Task: estimate the PBEsol+D3(BJ) result for L21 AuCuZn$_2$ (+1% uniaxial strain along [111]).
Answer: density of states within about 0.2 eV of the Fermi level 0.246 states/eV per atom and mean Fermi velocity 13.55 10⁵ m/s

Task: estimate the GGA-PBEsol result for FeCo$_3$ (Pm$\bar{3}$m, cubic).
Answer: net magnetic moment 1.78 μB per atom

Task: estimate the GGA-PBEsol result for Fe2CoPt (Cmmm).
Answer: density of states within about 0.2 eV of the Fermi level 0.887 states/eV per atom, mean Fermi velocity 3.102 10⁵ m/s and largest spin moment on one atom 2.695 μB

Task: estimate the HSE06 result for a sheet of MoS2.
Answer: ionization potential 6.37 eV

Q: What does GGA-PBEsol give for Zr2GeSiO8 (P-4m2)?
A: The mean electron effective mass is 0.76 electron masses.

Task: estimate the GGA-PBEsol result for CdZn$_4$Se$_5$ (I$\bar{4}$m2, tetragonal).
Answer: volume 23.5 Å³ per atom

Task: estimate the r²SCAN result for Zn$_5$SSe$_2$Te$_2$ (Imm2, orthorhombic).
Answer: mean electron effective mass 0.13 electron masses

Task: estimate the GGA-PBEsol result for YScAl$_2$O$_6$ (I$\bar{4}$2m, tetragonal).
Answer: computed smallest direct gap 3.016 eV

Task: estimate the GGA-PBE result for a freestanding sheet of Hf$_3$Se$_5$Te (-1.2% biaxial strain in its plane) (remark: doubtful: the gap is so narrow that the bands may be crossed or inverted).
Answer: computed smallest direct gap 0.213 eV

Task: estimate the GGA-PBEsol result for a freestanding sheet of BN (remark: without LO-TO splitting).
Answer: highest zone-center phonon frequency 1359 cm⁻¹

Task: estimate the GGA-PBEsol result for MnFeSi (P6$_3$/mmc, hexagonal).
Answer: density 6.956 g/cm³, mean distance to the nearest neighbour 2.338 Å, lattice constant a 3.963 Å, lattice constant c 4.876 Å and mean distance from the Si site to its 11 nearest neighbours 2.481 Å

Q: What does LDA give for CdAl (R-3m)?
A: The computed band gap is 0.00 eV.

Q: What does PET-OMat-S (machine-learned potential) give for vacancy-ordered double perovskite Cs$_2$PbCl$_6$ (at 6 GPa)?
A: The volume is 26.5 Å³ per atom.
Measurements on Cs2PbCl6 (Fm-3m) at ambient pressure find a volume of 31.57 Å³/atom (diffraction).

Task: estimate the GGA-PBE result for YZnNi4 (Cmmm) (remark: doubtful: it includes the strain energy of another functional's geometry).
Answer: formation energy -0.36 eV per atom

Q: What does LDA give for YGaAl$_2$N$_4$ (C2/m, monoclinic) (on the lattice of YScAl2N4)?
A: The mean electron effective mass is 0.37 electron masses.

Q: What does GGA-PBE give for a freestanding sheet of NiO (+1.6% uniaxial strain in its plane, at right angles to a shortest lattice vector, other dimensions held)?
A: The mean distance to the nearest neighbour is 1.933 Å, the height between the outermost atoms is 0.000 Å, the shortest distance from O to its first shell of neighbours is 1.933 Å and the longest distance from O to its first shell of neighbours is 1.933 Å.

Task: estimate the PET-MAD-S 1.6 (machine-learned potential) result for In$_3$GaP$_4$ (P$\bar{4}$3m, cubic) (-1% uniaxial strain along [111]).
Answer: volume 24.1 Å³ per atom

Task: estimate the HSE06@PBE result for LuGaO3 (C2/m).
Answer: computed smallest direct gap 4.770 eV

Q: What does LDA give for Ba$_2$TiNbSe$_6$ (P$\bar{3}$m1, trigonal) (remark: doubtful: it includes the strain energy of another functional's geometry)?
A: The formation energy is -1.55 eV per atom.

Task: estimate the r²SCAN result for Al$_2$LuYO$_6$ (#121) (at a pressure of 15 GPa).
Answer: lowest optical phonon at the zone centre (negative if imaginary) -178.0 cm⁻¹

Q: What does r²SCAN give for Rb$_2$TaNbO$_6$ (Pmm2, orthorhombic) (at 5 GPa)?
A: The longest distance from Nb to its first shell of neighbours is 2.137 Å and the change in volume is -3.957 %.

Q: What does GGA-PBEsol give for ScAl3N4 (C2/m)?
A: The mean electron effective mass is 0.73 electron masses.

Q: What does r²SCAN give for SnSi3O8 (P3) (at 1.5 GPa)?
A: The volume is 16.8 Å³ per atom.

Q: What does MEAM (force field) give for Ni$_3$Al$_4$ (C2/m, monoclinic) (+1% uniaxial strain along [010]) (remark: doubtful: it relaxed to a cell whose proportions differ from the given one's by over 8%)?
A: The volume is 14.0 Å³ per atom.

Task: estimate the PET-OMAD-S (machine-learned potential) result for InGa$_3$Al$_2$As$_6$ (P3m1, trigonal).
Answer: volume 23.7 Å³ per atom

Task: estimate the BLYP result for MgZn3O4 (Pc).
Answer: energy relative to the Cc order 0.051 meV/atom

Q: What does GGA-PBE give for ZrC (P6$_3$/mmc, hexagonal)?
A: The density of states within about 0.2 eV of the Fermi level is 0.286 states/eV per atom.

Q: What does HSE06@PBE give for zinc-blende AlAs (F$\bar{4}$3m, cubic) (-3% uniaxial strain along [111], other dimensions held)?
A: The computed smallest direct gap is 2.591 eV.
Experimentally, unstrained AlAs (F-43m) has a smallest direct gap of 3.13 eV (Γ point).

Q: What does MACE-MPA-0 (machine-learned potential) give for TiSiC$_2$ (P3m1, trigonal)?
A: The elastic constant C44 is 51.51 GPa, the Poisson's ratio (Hill average) is 0.317, the longitudinal speed of sound in a polycrystal is 8.877 km/s, the transverse speed of sound in a polycrystal is 4.592 km/s and the elastic Debye temperature is 669.5 K.

Q: What does r²SCAN give for ScFe$_6$Ge$_6$ (P6/mmm, hexagonal) (spins ferromagnetic)?
A: The formation energy is -0.21 eV per atom.

Task: estimate the LDA result for TiVCo$_2$ (Pmm2, orthorhombic) (+2.4% biaxial strain in the (001) plane).
Answer: density of states within about 0.2 eV of the Fermi level 1.461 states/eV per atom and mean Fermi velocity 2.266 10⁵ m/s

Q: What does PET-OMat-S (machine-learned potential) give for Ga$_2$Al$_3$P$_5$ (C2, monoclinic)?
A: The volume is 20.9 Å³ per atom.